First-principles data

Crystal	Symmetry	Case	Method	Remark	Result	experimental value
sodium calcium bromide (Na2CaBr4)	I4/mmm	-	DFT-r2SCAN	-	cell volume per atom 34.4 Å³/atom	-
calcium titanium hydride (CaTiH5)	Imma	-	SevenNet-0 (machine-learned potential)	doubtful: it relaxed to a cell whose proportions differ from the given one's by over 8%	ΔHf -0.28 eV/atom	-
intermetallic VZrInAl	P4mm	-	DFT-r2SCAN	-	cell volume per atom 18.0 Å³/atom	-
intermetallic FeSn4	P4/mcc	+1.5% biaxial strain in (001), no Poisson relaxation	N12	doubtful	mean density of states in a window of roughly ±0.2 eV centred on EF 0.468 states/eV per atom	-
platinum iridium silicide (PtIr2Si2)	P-3m1	-	LDA (VWN)	-	mean density of states in a window of roughly ±0.2 eV centred on EF 0.504 states/eV per atom	-
lithium silicide (Li6Si)	R-3m	-	DFT-PBEsol	-	mean density of states in a window of roughly ±0.2 eV centred on EF 0.287 states/eV per atom	-
SrNa2SiSe4	I-42m	-	WC	-	electron effective mass m* 0.21 m_e	-
TiWS2Se2	P-3m1	-	rVV10	-	mean density of states in a window of roughly ±0.4 eV centred on EF 0.306 states/eV per atom; polycrystalline shear modulus in the Voigt-Reuss-Hill approximation 25.25 GPa; Young's modulus E in the Hill approximation 64.77 GPa; elastic modulus C11 159.1 GPa; elastic modulus C12 49.60 GPa; elastic modulus C13 11.87 GPa	-
InSbSe4	C2/m	with the lattice vectors of RhSbSe4	HSEsol	-	calculated Eg 0.00 eV	-
zirconium tantalum tin telluride (ZrTaSn2Te8)	P2/m	-	rev-vdW-DF2	-	cell volume per atom 31.1 Å³/atom	-
Bi2Sc4PSe	P4/mmm	-	DFT-r2SCAN	-	ΔHf -1.20 eV/atom	-
iron boride (Fe5B2)	Cmmm	-	DFT-HSE06	-	mean density of states in a window of roughly ±0.2 eV centred on EF 0.261 states/eV per atom; spin polarization near EF -27.27 %; maximum atom-resolved spin moment 3.039 μ_B	-
intermetallic Pd3In7	Im-3m	-	mBEEF	-	ΔHf -0.48 eV/atom	formation enthalpy -430 kJ/mol, or -0.446 eV per atom (at 300 K, by direct drop calorimetry)
silver silicide (Ag5Si)	C2/m	-	SevenNet-l3i5 (machine-learned potential)	-	cell volume per atom 17.6 Å³/atom	-
CoAsO4	P2/m	-	r2SCAN+rVV10	-	hole effective mass (harmonic mean over directions) 3.935 m_e; polycrystalline shear modulus in the Voigt-Reuss-Hill approximation 60.98 GPa; Young's modulus E in the Hill approximation 149.5 GPa; isotropic Poisson ratio (VRH) 0.226	-
Ba6MgAu	I4/mmm	-	WC	doubtful: it includes the strain energy of another functional's geometry	ΔHf -0.14 eV/atom	-
MgBeSe2	I-42d	-	DFT-PBEsol	-	cell volume per atom 21.1 Å³/atom	-
V5CN4	R-3m	-	DFT-r2SCAN	-	mean density of states in a window of roughly ±0.2 eV centred on EF 0.766 states/eV per atom	-
Ag5SbO4S	P4/nmm	-	DFT-HSE06	-	calculated direct band gap 1.319 eV	-
GaCuSi2O6	R3	-	TASK	-	electron effective mass m* 0.41 m_e	-
Mg4BeSe3Te2	Imm2	-	DFT-r2SCAN	-	ΔHf -1.13 eV/atom	-
HgK2SiSe4	I-42m	-	MACE-MPA-0+D3(BJ) (machine-learned potential)	-	cell volume per atom 27.2 Å³/atom	-
tin zirconium oxide (SnZrO3)	Amm2	(010)-plane biaxial strain: +1%	DFT-HSE06	-	a-axis length 4.105 angstrom; b-axis lattice constant 5.854 angstrom; cell parameter along the c axis 6.095 angstrom; ρ_calc 5.848 g/cm³; average nearest-neighbour interatomic distance 2.047 angstrom; shortest center-to-vertex distance in the O coordination polyhedron 2.000 angstrom	-
Ag3Gd3Si2Ge	P-62m	-	PBEsol+U	-	magnetization M 2.35 μB/atom	-